Simulation summary

compound	space group	system	method	remark	result	experimental value
Cu3Pt9B5(10-10) surface	P-62m	-	RPBE	on the PtCu side of (10−10), next to Pt	barrier to splitting gaseous CH4 in RPBE 1.07 eV; transition-state energy for splitting CH4 in RPBE 1.07 eV; energy of CH4's fragments side by side in RPBE 0.29 eV	-
Ag2Mg4Sr	P42/mnm	-	r2SCAN+rVV10	-	density 4.04 g/cm³; energy above competing phases -15 meV/atom; cohesive energy 2.41 eV/atom; states at Fermi level 0.40 per eV per atom	-
Rh4YCa	F-43m	-	r2SCAN	-	bulk modulus 153 GPa	-
NaBr (sodium bromide)	P63/mmc	-	HSE06	-	calculated band gap 5.19 eV	NaBr (Fm-3m): band gap = 7.1 eV
AgCu4Ca	Cmmm	-	r2SCAN	-	shear modulus 40 GPa; Young's modulus 106 GPa	-
ZnHf	Pm-3m	-	r2SCAN+rVV10	-	density 11.62 g/cm³; energy above competing phases 10 meV/atom; cohesive energy 4.43 eV/atom; states at Fermi level 0.22 per eV per atom	-
Nb2Se(001) surface	C2/m	-	r2SCAN+rVV10	-	work function 3.64 eV	-
monoclinic calcium gallate	-	-	HSE06	-	volume 13.4 Å³/atom	volume = 13.29 Å³/atom (diffraction)
γ-trititanium pentoxide	C2/c	-	r2SCAN+rVV10	-	largest atomic moment 0.51 μB; magnetisation 0.27 T; lead of parallel spins over the best other order 4 meV per magnetic atom	-
GaCdCuS3(010) surface	Cm	atoms: as cut, against: water	r2SCAN+rVV10	-	semilocal ionisation energy 4.61 eV; semilocal electron affinity 4.03 eV	-
Sn2MnZnO6	R3	-	HSE06	-	formation energy -1.67 eV/atom	-
NASICON sodium zirconium phosphate(01-12) surface	-	-	r2SCAN	-	ionization potential 7.18 eV	-
Mn15YSr8Sb16	Cm	-	r2SCAN+rVV10	the magnetic order is undecided	magnetic moment 0.11 μB/atom	-
ilmenite-type manganese metagermanate	-	V_O^× center, O-rich	r2SCAN	-	formation energy 4.83 eV	-
Y3TlN2	P63/mmc	-	r2SCAN	-	volume 19.0 Å³/atom	-
Ca2SrO3	Immm	-	r2SCAN	-	bulk modulus 107 GPa	-